DFT results

We ran PBEsol on RbHgScF6 [P312] (uniaxially strained by +2.4% along [11-20], zero transverse strain) and found that its static dielectric constant is 8.2. We ran HSE06 on InAl5N4As2 [R3] and found that its calculated smallest direct gap is 2.361 eV. We ran PBEsol on PtAu3 [P4/mmm] and found that its calculated band gap is 0.00 eV. We ran HSE06 on NiAs-type NbS and found that its density of states within about 0.2 eV of the Fermi level is 0.546 states/eV per atom and its mean Fermi velocity is 6.617 10⁵ m/s. When Bi2WO6 (Pca21) is measured, the volume is 13.55 Å³/atom (diffraction). We ran PBEsol on Bi2WO6 [Aea2] and found that its volume is 13.8 Å³ per atom. When Na2HgSiS3Se [Cm] is calculated with r2SCAN, the calculated band gap is 1.43 eV. We ran PBEsol on ordered Ge0.5Si0.5C [R3m] (ε_[0001] = -0.5%, uniaxial) and found that its volume is 11.5 Å³ per atom. We ran PBEsol on ordered In0.25Ga0.75N [Amm2] ((001)-plane biaxial strain: +2%, cell clamped out of plane) and found that its energy relative to the unstrained cell is 9.943 meV/atom and its mean in-plane stress, positive in tension is 6.860 GPa. We ran LDA on Mg2CoPtCu4 [I4/mmm] (remark: not the ground state) and found that its net magnetic moment is 0.10 μB per atom. When NaGeP [R3m] is calculated with MS1, the formation energy is -0.33 eV per atom. We ran r2SCAN on In2GaP3 [I-4m2] (remark: without LO-TO splitting) and found that its highest zone-center phonon frequency is 348 cm⁻¹. We ran HSE06 on Mg2TiSe4 [Fd-3m] (at 1.5 GPa) and found that its calculated smallest direct gap is 2.335 eV.